DFT results

With GGA-PBEsol, we obtain for K2 Pd3 Se4 (#69) a cell volume per atom of 25 Å^3/atom. Calculations on mitrofanovite Pt₃Te₄ (#166) with GGA-PBEsol yield a cell volume per atom of 23 Å^3/atom. In the lab, it shows a volume of 23.21 Å³/atom (diffraction). With PET-OMat-S (machine-learned potential), we obtain for Co1 In1 Ti2 (#2) a cell volume per atom of 17 Å^3/atom. With PET-OMAD-S (machine-learned potential), we obtain for As1 P5 Y6 (#12) a cell volume per atom of 22 Å^3/atom. With PET-OMat-S (machine-learned potential), we obtain for irarsite (IrAsS) (#198) a cell volume per atom of 17 Å^3/atom. With MACE-MPA-0 (machine-learned potential), we obtain for Ba1 Ge2 La1 (#63) a cell volume per atom of 30 Å^3/atom. With r2SCAN meta-GGA, we obtain for Rh3 Ru1 (#139) a cell volume per atom of 14 Å^3/atom. Calculations on Pb2STe (C2/m) with r2SCAN meta-GGA yield a cell volume per atom of 31 Å^3/atom. With GGA-PBEsol, we obtain for Cd6 Se5 Te1 (#1) a cell volume per atom of 26 Å^3/atom. With GGA-PBEsol, we obtain for Co1 Pd1 Pt2 (#123) a cell volume per atom of 14 Å^3/atom. Calculations on Al2 Cr3 Mo1 V6 (#107) with r2SCAN meta-GGA yield a cell volume per atom of 13 Å^3/atom. Calculations on Cu4 Ni1 (#87) with EAM (force field) yield a cell volume per atom of 12 Å^3/atom. Calculations on Co3 Ni1 Ta1 Zr1 (#160) with PET-OMat-S (machine-learned potential) yield a cell volume per atom of 13 Å^3/atom. With r2SCAN meta-GGA, we obtain for Ruddlesden-Popper Sr₂TiO₄ (#139) a cell volume per atom of 14 Å^3/atom. In experiments on it, the volume is 13.58 Å³/atom (diffraction). Calculations on Li2ZrO3 (Cmmm) with PET-MAD-S 1.6+D3(BJ) (machine-learned potential) yield a cell volume per atom of 11 Å^3/atom. With GGA-PBEsol, we obtain for Al1 In4 P2 Sb3 (#5) a cell volume per atom of 29 Å^3/atom. With GGA-PBEsol, we obtain for Al3 Co1 Cu1 Hf3 Pd1 (#174) a cell volume per atom of 16 Å^3/atom. Calculations on Al12 Fe1 Ru3 (#38) with GGA-PBEsol yield a cell volume per atom of 17 Å^3/atom. Calculations on white tin (Sn) with PBEsol+SOC yield a cell volume per atom of 27 Å^3/atom. As measured, it has a volume of 27.05 Å³/atom (diffraction). With r2SCAN meta-GGA, we obtain for ordered In₀.₂Ga₀.₈Sb (#44) a cell volume per atom of 30 Å^3/atom. With r2SCAN meta-GGA, we obtain for As1 Ba1 O8 P1 Ti1 (#143) a cell volume per atom of 14 Å^3/atom. Calculations on MgAlGaHfO6 (R3) with r2SCAN meta-GGA yield a cell volume per atom of 10 Å^3/atom. Calculations on MgPt2Al2 (Pmmn) with r2SCAN meta-GGA yield a cell volume per atom of 17 Å^3/atom. With MACE-MPA-0 (machine-learned potential), we obtain for ordered BaSe₀.₇₅Te₀.₂₅ (#47) a cell volume per atom of 39 Å^3/atom.